Calculated properties

When CaCu in No. 194 (no spin) is calculated with DFT (r2SCAN), the calculated band gap is 0.00 eV.
When ScNb3S8 in No. 164 is calculated with DFT (r2SCAN), the density is 3.80 g/cm³, the energy above competing phases is 56 meV/atom, the cohesive energy is 5.23 eV/atom and the states at Fermi level is 0.34 per eV per atom.
We ran DFT (r2SCAN) on Si2O3 in R-3c and found that its formation energy is -2.59 eV/atom.
When ZrAuAl in No. 216 is calculated with DFT (r2SCAN), the formation energy is -0.66 eV/atom.
We ran DFT (r2SCAN) on NdPt3B2 in No. 191 and found that its volume is 14.4 Å³/atom.
When MgAs2O6 in P-31m is calculated with DFT (r2SCAN), the electronic permittivity is 3.45, the lowest optical vibration is 196 cm⁻¹, the highest vibration at Γ, with the longitudinal shift is 793 cm⁻¹ and the polar coupling factor 1/ε∞ − 1/ε0 is 0.189.
We ran DFT (r2SCAN) on Hf3N2S in P-6m2 and found that its density is 12.41 g/cm³, its energy above competing phases is 153 meV/atom, its cohesive energy is 6.96 eV/atom and its states at Fermi level is 0.15 per eV per atom.
When TiSnS2 in No. 166 is calculated with DFT-PBEsol, the phonon-limited resistivity at 300 K along the best direction is 27.81 μΩ cm, the ratio of the highest to the lowest resistivity by direction is 1.39, the phonon-limited resistivity at 77 K by Ziman's formula is 5.60 μΩ cm, the rise of the phonon-limited resistivity with temperature at 300 K is 0.36 % per K, the Drude lifetime of the electrons at 300 K is 5.7 fs and the plasma energy in PBEsol is 5.30 eV.
We ran r2SCAN+rVV10 on (NO2)ClF6 in No. 65 and found that its formation energy is -0.60 eV/atom.
When Au3NbTe4 in P-43m is calculated with DFT (r2SCAN), the volume is 31.0 Å³/atom.
When LiCuHgS2 in No. 156 is calculated with DFT (r2SCAN), the magnetic moment is 0.00 μB/atom.
When BiI3 in No. 182 is calculated with r2SCAN+rVV10, the calculated least direct gap is 1.80 eV. In the lab, BiI3 (R-3) shows a smallest direct gap of 1.96 eV (single crystal, spectroscopic ellipsometry).
We ran DFT (r2SCAN) on pyrite-type SiAs2 and found that its density is 5.32 g/cm³, its energy above competing phases is 146 meV/atom, its cohesive energy is 3.44 eV/atom and its states at Fermi level is 0.15 per eV per atom. Measurements on SiAs2 (Pbam) find a density of 4.3 g/cm³.
We ran r2SCAN+rVV10 on NaBP2O7 in No. 13 (remark: without LO-TO splitting) and found that its highest zone-center phonon is 1311 cm-1.
When the (011) NaPd3Si2 surface in No. 74 is calculated with DFT-PBEsol, the surface energy is 1.23 J/m2.
We ran DFT (r2SCAN) on NiPt2Cu in No. 123 and found that its largest atomic moment is 0.94 μB, its magnetisation is 0.30 T, its size of the spin polarisation at Fermi level is 37 % and its lead of parallel spins over the best other order is 5 meV per magnetic atom.